In experiments on SiO2 (P42/mnm), the optical gap is 8.75 eV (single crystal, 290 K, optical absorption threshold). RPBE gives high quartz (silica) a calculated smallest direct gap of 6.094 eV. Experiment gives CdS (P63mc) a band gap of 2.53 eV (298 K). PBEsol gives wurtzite CdS (P63mc) a calculated smallest direct gap of 1.051 eV.